Within GGA-PBEsol, AuGa3As2Se2 (P-4m2, No. 115) (remark: without LO-TO splitting) is found to have a highest optical phonon frequency at Γ of 264 cm-1.
Within optB86b-vdW+U+SOC, neptunium bromide (NpBr4) (I4_1/amd, No. 141) ((100) biaxial strain, ε = +1.5%) is found to have a largest atomic spin magnetic moment of 2.242 Bohr magnetons and a largest orbital moment magnitude on any atom of 0.122 Bohr magnetons.
C2Br3N (Cmc21) (at 3 GPa) was studied in HSE06+D3, where its calculated band-gap energy equals 3.80 eV.
the Au-Sn compound Au2Sn3 (P6_3/mmc, No. 194) was studied in PET-OMat-S (machine-learned potential), where its elastic stiffness constant C44 equals 9.83 GPa, its Poisson's ratio from the Hill-averaged bulk and shear moduli equals 0.434, its polycrystalline longitudinal sound velocity equals 2.761 km s⁻¹, its polycrystalline transverse sound velocity equals 0.941 km s⁻¹ and its θD from the mean sound velocity equals 108.8 K.
Within optB88-vdW, BaSe2Mo2O11 (Cmc2_1, No. 36) is found to have a conduction-band effective mass of 2.11 m0.
C2H2N2O (Pnma) (at 1 GPa) was studied in evGW0@r²SCAN, where its calculated band-gap energy equals 7.67 eV.
Within SevenNet-l3i5 (machine-learned potential), strontium copper bismuth fluoride (SrCu2BiF8) (P-1, No. 2) (remark: without LO-TO splitting) is found to have a highest optical phonon frequency at Γ of 390 cm-1.
C7H7ClO4 (P-1, No. 2) was studied in rVV10, where its cell volume per atom equals 10.0 Å3/atom. When C7H7ClO4 (P-1) is measured, the volume is 10.36 Å³/atom (120 K, diffraction).
TbHO2 (P2_1/m, No. 11) was studied in HSE, where its net magnetization equals 1.50 μ_B/atom.
Ba5SnS6 (C2/m) was studied in HSE, where its a equals 7.738 Å, its length of lattice vector b equals 13.41 Å, its lattice constant c equals 7.733 Å, its crystallographic density Dx equals 4.381 g/cm3, its avg. NN distance rNN equals 3.104 Å and its cell angle beta (conventional cell) equals 109.5 °.
Ge4Sb2S7 (R-3m) (-3% uniaxial strain along [1-100], other dimensions held) was studied in r²SCAN+rVV10, where its strain energy Es equals 7.801 meV per atom and its uniaxial stress (tension positive) equals -3.863 GPa.
Within GGA-PBEsol, calcium zirconium oxide (Ca4Zr3O10) (I4/mmm, No. 139) (under 6 GPa) is found to have a hole effective mass (harmonic mean over directions) of 1.330 m0.